Calculated properties

When ScZrRuCo in P4mm (-1.2% biaxial strain in the (100) plane) is calculated with r2SCAN meta-GGA (remark: without LO-TO splitting), the top zone-centre optical mode is 318 cm⁻¹.
When GaInCdSe2Te2 in C2, monoclinic is calculated with r2SCAN meta-GGA (remark: without LO-TO splitting), the top zone-centre optical mode is 237 cm⁻¹.
We ran r2SCAN meta-GGA on BaCuBiTe3 in P21/m (remark: without LO-TO splitting) and found that its top zone-centre optical mode is 157 cm⁻¹.
We ran MACE-MPA-0 (machine-learned potential) on YScO4 in Cm (remark: without LO-TO splitting) and found that its top zone-centre optical mode is 856 cm⁻¹.
When Ga2In2S3Se in Cm, monoclinic (+3% isotropic strain within the (100) plane) is calculated with rVV10 (remark: without LO-TO splitting), the top zone-centre optical mode is 294 cm⁻¹.
We ran r2SCAN meta-GGA on the Y-Ir-Zn compound YIr2Zn in R3m, rhombohedral (remark: without LO-TO splitting) and found that its top zone-centre optical mode is 220 cm⁻¹.
When Al3W3Nb2TaTi3 in Imm2, orthorhombic (+2% biaxial (001) strain at constant perpendicular cell length) is calculated with PET-OMat-S+D3(BJ) (machine-learned potential) (remark: without LO-TO splitting), the top zone-centre optical mode is 326 cm⁻¹.
We ran r2SCAN meta-GGA on Lu2GaAl2N5 (lutetium gallium aluminum nitride) in I-4m2, tetragonal (remark: without LO-TO splitting) and found that its top zone-centre optical mode is 726 cm⁻¹.
When Nb2RuNi in P4/mmm is calculated with DFT-LDA (remark: without LO-TO splitting), the top zone-centre optical mode is 269 cm⁻¹.
When the Ag-Sn compound Ag5Sn in P-62m, hexagonal (-1% isotropic strain within the (0001) plane) is calculated with PET-OMat-S (machine-learned potential) (remark: without LO-TO splitting), the top zone-centre optical mode is 141 cm⁻¹.
We ran HSE06 hybrid DFT on Be4CdTe5 (beryllium cadmium telluride) in I-4m2, tetragonal (uniaxially strained by -0.8% along [001]) (remark: without LO-TO splitting) and found that its top zone-centre optical mode is 522 cm⁻¹.
When CeScSi (cerium scandium silicide) in I4/mmm, tetragonal (-3% isotropic strain within the (001) plane) is calculated with SevenNet-0 (machine-learned potential) (remark: without LO-TO splitting), the top zone-centre optical mode is 241 cm⁻¹.
When SiGe in P3m1, trigonal (under 4.5 GPa) is calculated with B3LYP (remark: without LO-TO splitting), the top zone-centre optical mode is 431 cm⁻¹. Experimentally, Si0.5Ge0.5 (diamond-type random alloy, Fd-3m) has a highest zone-centre phonon of 490 cm⁻¹ (film, 300 K, Raman scattering).
When Bi2Au2O2SSe in P4mm, tetragonal is calculated with r2SCAN+D3(BJ) (remark: without LO-TO splitting), the top zone-centre optical mode is 422 cm⁻¹.
When the Ni-Al compound Ni5Al3 in Cmmm, orthorhombic (+2% isotropic strain within the (100) plane) is calculated with optB88-vdW (remark: without LO-TO splitting), the top zone-centre optical mode is 392 cm⁻¹.
We ran MEAM (force field) on the Ni-Cu compound NiCu2 in I4/mmm, tetragonal (-2.4% strain along [110], no Poisson relaxation) (remark: without LO-TO splitting) and found that its top zone-centre optical mode is 253 cm⁻¹.
When the Ba-Pt-In compound BaPt4In in F-43m, cubic is calculated with HSE06 hybrid DFT (remark: without LO-TO splitting), the top zone-centre optical mode is 198 cm⁻¹.
We ran DFT (PBEsol) on Mg2NH in R-3m, rhombohedral (remark: without LO-TO splitting) and found that its top zone-centre optical mode is 817 cm⁻¹.
When ZrHfNbN3 in P3m1 is calculated with MACE-MPA-0 (machine-learned potential) (remark: without LO-TO splitting), the top zone-centre optical mode is 478 cm⁻¹.
When Mg2CdHgTe4 (magnesium cadmium mercury telluride) in Pm, monoclinic is calculated with HSE06 hybrid DFT (remark: without LO-TO splitting), the top zone-centre optical mode is 265 cm⁻¹.
When zirconium disulfide in P6_3mc, hexagonal (uniaxially strained by +2% along [11-20]) is calculated with rVV10 (remark: without LO-TO splitting), the top zone-centre optical mode is 326 cm⁻¹. When unstrained ZrS2 (1T trigonal, P-3m1) is measured, the highest zone-centre phonon is 334 cm⁻¹ (300 K, micro-Raman spectroscopy).
When rutile SnO2 in P42/mnm (-3% uniaxial strain along [001], other dimensions held) is calculated with r2SCAN meta-GGA (remark: without LO-TO splitting), the top zone-centre optical mode is 800 cm⁻¹. Experiment gives unstrained SnO2 (rutile, P42/mnm) a highest zone-centre phonon of 777 cm⁻¹ (single crystal, B2g mode).
When the Mg-Cu-In compound Mg3Cu2In in P4/mmm, tetragonal is calculated with MACE-MPA-0 (machine-learned potential) (remark: without LO-TO splitting), the top zone-centre optical mode is 244 cm⁻¹.
We ran r2SCAN meta-GGA on Pb2SSe in R-3m (remark: without LO-TO splitting) and found that its top zone-centre optical mode is 190 cm⁻¹.
When Bi2Si2O7 in C2/m, monoclinic is calculated with r2SCAN meta-GGA (remark: without LO-TO splitting), the top zone-centre optical mode is 1050 cm⁻¹.
We ran DFT (PBEsol) on Mg3Zn2Te5 in I-4m2 (remark: without LO-TO splitting) and found that its top zone-centre optical mode is 295 cm⁻¹.
We ran HSE06 hybrid DFT on Sc3Cu3SiSe8 in P-4, tetragonal (-3.6% isotropic strain within the (001) plane) (remark: without LO-TO splitting) and found that its top zone-centre optical mode is 418 cm⁻¹.
When spinel titanium disulfide (-1.5% isotropic strain within the (110) plane) is calculated with GFN1-xTB (tight binding) (remark: without LO-TO splitting), the top zone-centre optical mode is 341 cm⁻¹.
We ran r2SCAN meta-GGA on NaCl2 in I4/mmm (remark: without LO-TO splitting) and found that its top zone-centre optical mode is 468 cm⁻¹.
When ZrTiSi2 in Amm2 is calculated with HSE06 hybrid DFT (remark: without LO-TO splitting), the top zone-centre optical mode is 440 cm⁻¹.
We ran DFT (PBEsol) on PbAg2SeTe2 in Cmc2_1, orthorhombic (remark: without LO-TO splitting) and found that its top zone-centre optical mode is 161 cm⁻¹.
We ran vdW-DF3-opt1 on HfIrSn in F-43m (remark: without LO-TO splitting) and found that its top zone-centre optical mode is 157 cm⁻¹.